WC predicts that TiAl$_{6}$(100) surface in C2/m (slab thickness = 4.7 Å) (remark: doubtful) has a mean density of states in a window of roughly ±0.2 eV centred on E$_{F}$ of 0.607 states/eV per atom. hybrid DFT (HSE06) gives VRh$_{8}$(110) surface in I4/mmm (slab thickness = 11.3 Å) (remark: doubtful: it includes the strain energy of another functional's geometry) a specific surface energy of 2.5 J/m^2. DFT (r2SCAN) gives the (110) surface of Au5Cu in P4/mmm (4.0 Å film) an avg. NN distance r$_{NN}$ of 2.743 angstrom, a film thickness t from the outermost nuclear positions of 2.068 angstrom and a minimum atomic pair distance r$_{min}$ of 2.602 angstrom. HISS gives the (10-10) surface of Nb2CoNi3 in P63/mmc (4.1 Å film) a magnetic moment per atom of 0.6 μB/atom. DFT-PBEsol predicts that Ti$_{3}$Se in Pm-3n has a mean density of states in a window of roughly ±0.4 eV centred on E$_{F}$ of 1.293 states/eV per atom. DFT (r2SCAN) predicts that Ti$_{2}$Co$_{3}$NiSi$_{2}$Ge$_{2}$ in C2 has a calculated density of 6.732 g/cm^3, an avg. NN distance r$_{NN}$ of 2.329 angstrom, a unit cell dimension a of 9.881 angstrom, a b-axis length of 5.161 angstrom, a lattice parameter c of 5.153 angstrom and a lattice parameter β (conventional cell) of 90.08 degrees. DFT (r2SCAN) gives K$_{4}$Si$_{2}$As$_{3}$P in Cm an average distance between P and its 2 nearest neighbours of 2.266 angstrom and an average distance between As and its 2 nearest neighbours of 2.383 angstrom. DFT-PBEsol gives Ca$_{4}$IrPt in C2/c a mean density of states in a window of roughly ±0.4 eV centred on E$_{F}$ of 0.439 states/eV per atom. optPBE-vdW predicts that the Te$_{\mathrm{Sb}}$ defect (site 4 of 5) in Al$_{6}$AsSb$_{5}$ in Cm (site fraction 1/30) (remark: doubtful: it includes the strain energy of another functional's geometry) has a substitutional energy of 0.3 eV. DFT-PBEsol predicts that I substituting for Se (site 1 of 3) in La8As3Se5 in R-3m (1 in 10) has a mean density of states in a window of roughly ±0.4 eV centred on E$_{F}$ of 0.497 states/eV per atom. DFT (r2SCAN) predicts that Co$_{2}$PtNi$_{3}$ in Amm2 has a frequency of the lowest Γ-point optical mode (negative values denote imaginary frequencies) of 86.44 cm⁻¹. optPBE-vdW gives PtIn$_{5}$(110) surface in I4/mcm (slab thickness = 10.5 Å) a mean density of states in a window of roughly ±0.2 eV centred on E$_{F}$ of 0.553 states/eV per atom. DFT (LDA) predicts that a neutral As-on-P antisite (next to 4 Al) in GaAl3P2As2 in P3m1 (32-atom cell, from the pure elements) (remark: doubtful: it includes the strain energy of another functional's geometry) has a defect formation energy of 0.2 eV. hybrid DFT (HSE06) gives the neutral V$_{\mathrm{Te}}$ defect (site 3 of 3) in Zn$_{6}$S$_{2}$SeTe$_{3}$ in Cm (36-atom simulation cell) a calculated maximum bandgap in the neighbourhood of the Fermi energy of 1.923 eV and a calculated electronic gap between occupied and empty levels of 1.923 eV. r²SCAN+rVV10 gives a neutral V vacancy in VPd2NiGe2 in P-4m2 (24-atom cell) a mean density of states in a window of roughly ±0.4 eV centred on E$_{F}$ of 0.569 states/eV per atom, a spin polarization near E$_{F}$ of -10.23 %, a net spin magnetic moment per cell of 9.881 μB and a largest local magnetic moment (spin contribution) of 2.143 μB. hybrid DFT (HSE06) predicts that Ge substituting for Si in LaRu2Si2N in I4/mmm (10% Ge) has a mean density of states in a window of roughly ±0.4 eV centred on E$_{F}$ of 0.180 states/eV per atom. DFT-PBEsol predicts that the Co$_{\mathrm{Ta}}$ defect in ferroelectric lithium tantalate (site fraction 1/8) has a net spin magnetic moment per cell of 2 μB and a largest local magnetic moment (spin contribution) of 1.134 μB. hybrid DFT (HSE06) predicts that monoclinic Mg6SeSTe4 in No. 8 has a mixing enthalpy with respect to Imm2 Mg$_{3}$STe$_{2}$ and Imm2 Mg$_{3}$SeTe$_{2}$ of 0.461 meV/atom. SevenNet-l3i5 (machine-learned potential) predicts that Ag$_{2}$AuVSe$_{4}$ in P-42m has a B$_{0}$ of 17 GPa. hybrid DFT (HSE06) gives germanium monosulfide (GeS) in Amm2 a mean density of states in a window of roughly ±0.4 eV centred on E$_{F}$ of 0.039 states/eV per atom. TPSS gives Nb2Mn2Ni2AlGa in P-4m2 (remark: doubtful: it includes the strain energy of another functional's geometry) a mixing enthalpy with respect to F-43m NbMnNiAl and F-43m NbMnNiGa of -0.069 meV/atom. hybrid DFT (HSE06) predicts that the O$_{\mathrm{N}}$ defect (site 4 of 5) in ordered Sc$_{0.2}$Al$_{0.8}$N in Cm (site fraction 1/15) has a calculated maximum bandgap in the neighbourhood of the Fermi energy of 3.963 eV and a calculated electronic gap between occupied and empty levels of 0.000 eV. Measurements on Sc0.2Al0.8N (alloy, P63mc) find a band gap of 5.0 eV (film, absorption edge from spectroscopic ellipsometry). DFT (r2SCAN) gives In$_{2}$SiO$_{5}$ in P-1 a unit cell dimension a of 6.292 angstrom, a b-axis length of 7.685 angstrom and a lattice parameter c of 8.609 angstrom. DFT-PBEsol predicts that the Sn$_{\mathrm{Bi}}$ defect in Ca$_{4}$NBiSe in Cmcm (site fraction 1/4) has a calculated maximum bandgap in the neighbourhood of the Fermi energy of 0.480 eV and a calculated electronic gap between occupied and empty levels of 0.000 eV. DFT (r2SCAN) predicts that EuAgSeF(101) surface in P4/nmm (slab thickness = 11.1 Å) has a mean density of states in a window of roughly ±0.2 eV centred on E$_{F}$ of 1.669 states/eV per atom, a spin polarization near E$_{F}$ of 98.75 % and a largest local magnetic moment (spin contribution) of 6.554 μB. hybrid DFT (HSE06) predicts that Pt$_{2}$Ag(0001) surface in P-3m1 (slab thickness = 14.0 Å) (remark: doubtful: it includes the strain energy of another functional's geometry) has a specific surface energy of 1.1 J/m^2. HSE12s gives Sb substituting for Sn in Pd3Sn2S2 in I213 (1 in 8) a mean density of states in a window of roughly ±0.4 eV centred on E$_{F}$ of 0.273 states/eV per atom. DFT (r2SCAN) gives MgSnZn$_{2}$O$_{4}$ in Cm a cell volume per atom of 13 Å3/atom. PET-OMat-S (machine-learned potential) gives the neutral Ga$_{\mathrm{Mn}}$ defect in MnCo$_{4}$Ga$_{3}$ in Pmmm (32-site supercell, all Δμ = 0 relative to the elemental phases) a defect formation energy of -0.4 eV. PBEsol+DMFT gives the Ru$_{\mathrm{Y}}$ defect in B1 yttrium nitride (doped with 12.5% ruthenium) a largest screened d-shell local moment in the paramagnetic phase of 0.573 μB and a maximum short-time (τ = 0) d-shell moment of 1.557 μB. rVV10 gives WSSe in Pmma a calculated maximum bandgap in the neighbourhood of the Fermi energy of 0.876 eV and a calculated electronic gap between occupied and empty levels of 0.876 eV. In experiments on WSSe (P3m1), the optical gap is 1.84 eV (film, 1 layer, photoluminescence band centre). SevenNet-0 (machine-learned potential) predicts that Ba$_{3}$CaMg$_{4}$Bi$_{8}$ in I4mm has a Hill-averaged shear modulus G$_{H}$ of 9.42 GPa, a modulus of elasticity (Hill average) of 24.88 GPa, a frequency of the highest optical mode at Γ in the computed cell of 196.5 cm⁻¹, a mixing enthalpy with respect to P4/nmm BaMgBi$_{2}$ and P4/nmm CaMgBi$_{2}$ of 1.652 meV/atom, a ν$_{H}$ of 0.320 and an aggregate compressional wave velocity V$_{P}$ of 2.308 km s⁻¹.